According to r2SCAN, As2 Ba2 Se6 Sn1 (P-3, #147) has a net magnetic moment μ of 0.0 μ_B/atom.

According to PBE, Li10Be2O7 (P-1) has a mean atomic volume of 8 Å³ per atom.

At the PBE level, As1 Li8 Sn1 (R-3m, #166) shows a mean atomic volume of 17 Å³ per atom.

According to r2SCAN, Ni4 Ta1 Ti1 (P4/mmm, #123) has a mean atomic volume of 13 Å³ per atom.

According to optB86b-vdW, TlYF6 (Amm2) has a mean atomic volume of 12 Å³ per atom.

According to r2SCAN, C4 Th1 U1 (P4/mmm, #123) has a net magnetic moment μ of 0.0 μ_B/atom.

According to r2SCAN, SrCuBi (P63/mmc) has a D_calc of 7.20 g cm⁻³, an energy above the convex hull of competing phases of 36 meV/atom, an energy of cohesion of 3.30 eV/atom and a density of states at the Fermi energy of 0.01 per eV per atom.

According to HSE06, Cs2 O4 Zn3 (C2/c, #15) has a mean atomic volume of 17 Å³ per atom.

According to PBE, Mo8 Pt1 Ti1 (Pmma, #51) has a mean atomic volume of 16 Å³ per atom.

According to PBE, CeMg8Zr (P-6m2) has a mean atomic volume of 23 Å³ per atom.

According to r2SCAN+rVV10, RbTlTe (Pnma) has a mean atomic volume of 39 Å³ per atom.

According to r2SCAN linear response, Monte Carlo, Sr2NiH2O2 (I4/mmm) has an AFM transition temperature T_N from linear-response Jij of 590 K.

According to HSE06, ThNI (thorium nitride iodide) (P4/nmm, #129) has a theoretical smallest direct gap of 3.72 eV.

At the HSEsol level, As3 Cd3 Cs1 K2 (P-62m, #189) shows a mean atomic volume of 31 Å³ per atom.

According to derived from the RPA on formation and cohesion (on PBEsol's orbitals), Mg2NbN3 (C2/m) has a RPA-calculated energy of formation per atom of nitrogen of -2.18 eV.

According to r2SCAN+U, ScVO4 (scandium orthovanadate) (Cmcm, #63) has a mean atomic volume of 13 Å³ per atom. As measured, ScVO4 (I41/amd) has a volume of 11.79 Å³/atom (296 K, diffraction).

At the r2SCAN+U level, Mg3Ni2F12 (R3) (remark: the magnetic order is undecided) shows a net magnetic moment μ of 0.1 μ_B/atom.

According to r2SCAN, B6 Sc1 Ta1 V1 (P-6m2, #187) (spin polarization neglected) has a ΔEf of -0.8 eV/atom.

According to r2SCAN+rVV10, K2ThCl6 (P-3) has a mean atomic volume of 29 Å³ per atom.

According to PBE, B7 H3 O9 (R3, #146) has a D_calc of 0.72 g cm⁻³, an energy above the convex hull of competing phases of 20 meV/atom and an energy of cohesion of 6.00 eV/atom.

According to a learned potential, which relaxed it where DFT didn't, Fe3 Sc2 Si4 (Pmc2_1, #26) has a relaxed volume (MLIP only) of 14.11 Å³ per atom, a MLIP formation energy of the MLIP-relaxed structure of -0.507 eV/atom and an energy above hull after MLIP-only relaxation of 107 meV/atom.

At the HSE06 level, Li3P2O2N3 (Cmc21) shows a theoretical bandgap energy of 7.1 eV.

At the r2SCAN level, Cu3 O5 Sr2 (Immm, #71) shows a net magnetic moment μ of 0.0 μ_B/atom.

At the r2SCAN+rVV10 level, Br2 Mg2 S2 Zn1 (P3m1, #156) shows a ΔEf of -1.4 eV/atom.

According to r2SCAN+U fit to orders, mean field, Cl6 Mn1 Ni1 Tl2 (P4/mbm, #127) (transition: Néel) has a T_N^MF (total-energy mapping) of 371 K.

At the PBE level, Cl6 Gd1 Na3 (R-3, #148) shows a site magnetic moment (max.) of 6.88 μ_B, a μ_0M_s of 0.29 T and a ferromagnetic stabilization energy relative to the lowest competing magnetic order of 0.0 meV per magnetic atom.

According to r2SCAN+U, Fe5 O8 (F-43m, #216) has a D_calc of 4.61 g cm⁻³, an energy above the convex hull of competing phases of 181 meV/atom and a density of states at the Fermi energy of 0.45 per eV per atom.

According to HSE06, trigonal dilithium hexafluorozirconate has a theoretical bandgap energy of 9.0 eV.

At the r2SCAN level, La2Pd3Si5 (Ibam) shows a D_calc of 6.77 g cm⁻³, an energy above the convex hull of competing phases of -30 meV/atom, an energy of cohesion of 5.22 eV/atom and a density of states at the Fermi energy of 0.26 per eV per atom.

At the PBE level, Ce1 Si2 Y2 (P4/mbm, #127) shows a net magnetic moment μ of 0.2 μ_B/atom.

According to PBE, As2 Eu3 Li3 Sb1 (P-62m, #189) has a site magnetic moment (max.) of 6.81 μ_B, a μ_0M_s of 1.16 T, a spin polarization ratio at the Fermi energy (absolute value) of 100 % and a ferromagnetic stabilization energy relative to the lowest competing magnetic order of 17 meV per magnetic atom.

According to r2SCAN+rVV10, Eu2 Fe1 O4 (I4/mmm, #139) has a ΔEf of -2.8 eV/atom.